Simulation summary

compound; space group; lab value; method; V/N [Å^3/atom]
Ca2Ag12Ga5; R-3m; -; r²SCAN; 18.8
Ni12ZnSb3; P4/mmm; -; r²SCAN; 12.2
PtIn5; I4/mcm, No. 140; -; r²SCAN; 23.1
CaMnO3; Imma, No. 74; -; r²SCAN+U; 10.3
TiMoIr6; P4/mmm, No. 123; -; r²SCAN; 14.3
Mn6RhPt; P4/mmm, No. 123; -; r²SCAN; 14.2
Nb4V2Si5; Ibam; -; r²SCAN; 14.6
Sm3FeGaS7; P6_3, No. 173; volume = 21.08 Å³/atom (293 K, diffraction); r²SCAN; 21.4
Zr8Rh; I4/mmm, No. 139; -; r²SCAN; 21.6
Ba3Sr3Ag4; Amm2, No. 38; -; r²SCAN; 37.6
Hf2Pt2GaSb; I-42d, No. 122; -; r²SCAN; 20.4
Fe2Pt3Cu; P4/mmm, No. 123; -; r²SCAN; 13.8
Hf4AuAlC2; P-6m2, No. 187; -; r²SCAN; 16.4
YPdAl2; Cmcm, No. 63; -; r²SCAN; 19.0
Al9Si2O16(BO3); Cm, No. 8; -; r²SCAN; 10.6
YFe4Ga8; I4/mmm, No. 139; -; r²SCAN; 14.8
La2(CN2)3; R-3c, No. 167; -; r²SCAN; 19.4
La2MnIr3As4; P-4m2, No. 115; -; r²SCAN; 19.1
Bi6AmO12; R-3, No. 148; -; r²SCAN; 16.0
Th2Al7; Pbam, No. 55; -; r²SCAN; 20.7
Ca2Pd6Ge; R-3m, No. 166; -; r²SCAN; 17.9
Fe5Rh6Pt; Cmmm; -; r²SCAN; 13.7
Ti6RhAu; Pm-3, No. 200; -; r²SCAN; 16.1
LiSb3O4I2; Amm2, No. 38; -; r²SCAN; 19.5